Simulation summary

Formula; Symmetry; Case; observed; Theory; Remark; Result
Ni6GaAl; P4/mmm; at 1.5 GPa; -; PW91; -; "electronic DOS in a window of about ±0.2 eV centered on the Fermi energy 0.847 states/eV per atom; degree of spin polarisation around EF -42.08 %; largest atomic spin magnetic moment 0.268 μ_B"
19H-carborundum; No. 156; -; volume = 10.34 Å³/atom (diffraction); GFN1-xTB (tight binding); -; volume per atom 11 A^3/atom
SnGeSiN₄; No. 8; under biaxial strain of -1% in the (001) plane; -; WC; -; calculated minimum direct energy gap 1.103 eV
W₂Mo₂Se₃Te₅; No. 6; -; -; optB88-vdW; doubtful: it includes the strain energy of another functional's geometry; E_form -0.2 eV per atom
TiW₂ intermetallic; No. 139; -; -; EAM (force field); -; "G_VRH 113.6 GPa; Young's modulus (Voigt–Reuss–Hill average) 290.9 GPa; C11 361.6 GPa; C12 159.7 GPa; C13 161.9 GPa; C33 304.7 GPa"
Ba2AsSbS6; Fm-3m; -; -; PET-OMAD-S (machine-learned potential); -; volume per atom 24 A^3/atom
LiSrLaZr3O9; P3m1; -; -; SevenNet-0 (machine-learned potential); without LO-TO splitting; highest optical phonon frequency at Γ 836 1/cm
Cs₂SeBr₆ (cesium hexabromoselenate(IV)); No. 225; -; -; PBEsol; -; "cell length a 10.68 Å; calculated density 4.498 g/cm3; average nearest-neighbour interatomic distance 2.844 Å; shortest Br–X distance (X in the first shell) 2.578 Å; d_max from Br to its first coordination shell 2.578 Å"
ordered Co₂Si₀.₂₅Ge₀.₇₅; No. 187; -; -; PBEsol; -; electronic DOS in a window of about ±0.4 eV centered on the Fermi energy 1.191 states/eV per atom
calcium strontium hafnium oxide (CaSrHf₂O₆); No. 38; -; -; MACE-MPA-0 (machine-learned potential); without LO-TO splitting; highest optical phonon frequency at Γ 804 1/cm
MgZnO2; Cm; -; -; rigid-ion Morse (force field); -; "G_VRH 34.29 GPa; Young's modulus (Voigt–Reuss–Hill average) 94.77 GPa"
ordered Ge₀.₂₅Si₀.₇₅C; No. 25; under biaxial strain of -3% in the (001) plane; -; rev-vdW-DF2; -; "electronic DOS in a window of about ±0.2 eV centered on the Fermi energy 0.196 states/eV per atom; E_strain 25.34 meV atom⁻¹; average in-plane normal stress (+ tensile, − compressive) -12.52 GPa"
Ti4C3N; R-3m; +0.75% biaxial strain in the (0001) plane; -; PBE; -; "cell length a 3.073 Å; c 29.74 Å; calculated density 4.945 g/cm3; average nearest-neighbour interatomic distance 2.147 Å; shortest Ti–X distance (X in the first shell) 2.131 Å; d_max from Ti to its first coordination shell 2.191 Å"
Mg3HgF8; C2/m; -; -; PBEsol; -; volume per atom 12 A^3/atom
lithium silver aluminum oxide (Li₂AgAl₃O₆); No. 12; -; -; PBE; -; volume per atom 9 A^3/atom
Y2CuO4; I4/mmm; on the lattice of Gd2CuO4; -; PBEsol; -; electronic DOS in a window of about ±0.2 eV centered on the Fermi energy 0.099 states/eV per atom